Within revPBE, MnS in Cmc21 is found to have a largest local spin magnetic moment μ<sub>spin</sub> of 3.849 μ_B. In experiments on MnS (α, Fm-3m), the ordered moment is 5 μB (for Mn, low temperature, neutron diffraction).
Within PBE, Fe<sub>4</sub>P<sub>2</sub>Sc in P4<sub>2</sub>/mnm is found to have a largest local spin magnetic moment μ<sub>spin</sub> of 1.020 μ_B.
Within PBEsol, potassium chromium disulfide (KCrS<sub>2</sub>) in R-3m (-3.6% biaxial strain in the (0001) plane) is found to have a largest local spin magnetic moment μ<sub>spin</sub> of 2.693 μ_B, a strain energy of 23.39 meV per atom and an average in-plane stress (tensile positive) of -5.301 GPa. Experimentally, unstrained KCrS2 (R-3m) has an ordered moment of 3.04 μB (for Cr, powder neutron diffraction).
Within r²SCAN, rhodochrosite (manganous carbonate) in R-3c (-1% biaxial strain in the (10-10) plane) is found to have a largest local spin magnetic moment μ<sub>spin</sub> of 4.558 μ_B, a strain energy of 1.071 meV per atom and an average in-plane stress (tensile positive) of -1.819 GPa. Measurements on unstrained MnCO3 (calcite, R-3c) find an ordered moment of 5 μB (for Mn).
Within r²SCAN, PbNi2V2O8 in R-3 is found to have a largest local spin magnetic moment μ<sub>spin</sub> of 1.630 μ_B.
Na2CeYSe4 in C2/m was studied in HSE06, where its largest local spin magnetic moment μ<sub>spin</sub> equals 0.988 μ_B.
KCo4Sb12 in Im-3 was studied in PBE, where its largest local spin magnetic moment μ<sub>spin</sub> equals 0.000 μ_B.
chromium orthoniobate (CrNbO<sub>4</sub>) in I-4m2 (+2% biaxial strain in the (001) plane) was studied in revTPSS, where its largest local spin magnetic moment μ<sub>spin</sub> equals 2.797 μ_B.
Within PBE, CCd<sub>2</sub>Co<sub>3</sub> in P4<sub>3</sub>32 is found to have a largest local spin magnetic moment μ<sub>spin</sub> of 0.750 μ_B.
O3-NaO<sub>2</sub>V (+3% biaxial strain in the (001) plane) was studied in PBE+U (remark: not the ground state), where its largest local spin magnetic moment μ<sub>spin</sub> equals 1.745 μ_B. Experimentally, unstrained NaO2V (C2/m) has an ordered moment of 0.98 μB (powder, for V).
Cr<sub>3</sub>Li<sub>2</sub>O<sub>8</sub>Te in R-3m was studied in PBE, where its largest local spin magnetic moment μ<sub>spin</sub> equals 2.937 μ_B.
Within LDA, Sr2TiMnO6 in Fm-3m is found to have a largest local spin magnetic moment μ<sub>spin</sub> of 2.494 μ_B.
VW2NbS8 in P3m1 (+2.25% biaxial strain in the (0001) plane) was studied in PBE+D3(BJ), where its largest local spin magnetic moment μ<sub>spin</sub> equals 0.815 μ_B, its strain energy equals 13.89 meV per atom and its average in-plane stress (tensile positive) equals 5.629 GPa.
Within PBEsol, LaYCr2O6 in R3 (at 7.5 GPa) is found to have a largest local spin magnetic moment μ<sub>spin</sub> of 2.171 μ_B.
Mn2BiBr in P3m1 was studied in r²SCAN, where its largest local spin magnetic moment μ<sub>spin</sub> equals 4.329 μ_B.
Within PBE, Rb6FeSb3 in P21/m is found to have a largest local spin magnetic moment μ<sub>spin</sub> of 2.760 μ_B.